Simulation summary

Formula, Space group, System, Theory, Remark, Magnetic moment per atom [μB/atom], observed
FeCoB₂(010) slab, Pmc2₁, 7.8 Å film, DFT-PBEsol, -, 0.38, -
Ta₂VMn₃Sn₂, Amm2, -, DFT-PBE, -, 0.59, -
L12 Pd₃Fe(111) slab, -, 6.6 Å film, DFT-PBEsol, -, 1.05, -
GeCrTe3, R-3, -, hybrid DFT (HSE06), -, 0.60, "saturation moment per atom 0.6 μB (layered van der Waals honeycomb, single crystal, 2 K, isothermal magnetization)"
PrNi2B2C, I4/mmm, -, DFT-PBEsol, -, 0.35, -
CoNi(110) slab, P4/mmm, 3.5 Å film, DFT-PBEsol, -, 1.28, -
PdNi(101̄0) slab, R3̄m, 4.6 Å film, DFT (LDA), -, 0.57, -
CuAl2-type CrSb2, I4/mcm, -, DFT (r2SCAN), -, 0.99, saturation moment per atom 0.4 μB (saturation moment)
TiAu₂(110) slab, I4/mmm, 4.8 Å film, DFT (LDA), -, 0.00, -
K2NiF4-type Sr₂MnO₄(001) slab, -, 6.3 Å film, DFT (r2SCAN), not the ground state, 0.43, -
CoCu, P-6m2, "(11-20) surface, 9.9 Å film", DFT-PBEsol, -, 0.81, -
NiCu₆, -, "(001)-oriented film, about 8 Å thick ({311} on the underlying cubic axes), with Ru for the outermost Cu", WC, -, 0.19, -
MnZn(110) slab, Pm3̄m, 10.4 Å film, WC, -, 1.55, -
CoAg(112̄0) slab, P6̄m2, 8.1 Å film, DFT-PBE, -, 0.88, -
MnPtS₄, P2/m, -, DFT (LDA), -, 0.46, -
TiNi₂AuZn₂(110) slab, P4mm, 8.4 Å film, revPBE, -, 0.00, -